Computed values

According to DFT (r2SCAN), tetragonal Ag$_{3}$Pt (I4/mmm) has a density of 12.93 g/cm³, a mean distance to the nearest neighbour of 2.856 Å, a lattice constant a of 4.084 Å, a lattice constant c of 7.985 Å and a mean distance from the Ag site to its 12 nearest neighbours of 2.866 Å.
According to DFT (PBEsol), rhombohedral CsNa$_{2}$BiF$_{6}$ (R3) has a lowest optical phonon at the zone centre (negative if imaginary) of 56.13 cm⁻¹, a mean electronic relative permittivity of 2.390, a long-wavelength refractive index (mean over directions) of 1.546 and a birefringence (extraordinary less ordinary index) of -0.032.
According to rVV10, monoclinic Hf$_{2}$S$_{3}$Se (Pm) has a lowest optical phonon at the zone centre (negative if imaginary) of 53.80 cm⁻¹.
According to DFT (r2SCAN), orthorhombic Cu$_{2}$ZnZrS$_{2}$Te$_{2}$ (Fmm2) (at 4 GPa) has a volume of 22 Å³ per atom.
At the HISS level, orthorhombic lanthanum cobaltate (Imma) shows a volume of 11 Å³ per atom. Measurements on LaCoO3 (Pm-3m) find a volume of 11.15 Å³/atom (diffraction).
At the r²SCAN+rVV10 level, trigonal Co$_{2}$Ga$_{2}$Ge (P$\bar{3}$m1) shows a formation energy of -0.2 eV per atom.
At the DFT-LDA level, indium monoantimonide (+1.2% uniaxial strain along [110]) shows a volume of 34 Å³ per atom. Experimentally, unstrained InSb (F-43m) has a volume of 33.98 Å³/atom (diffraction).
According to DFT (r2SCAN), orthorhombic Sc$_{4}$S$_{3}$O$_{4}$ (Amm2) has a static dielectric constant of 27.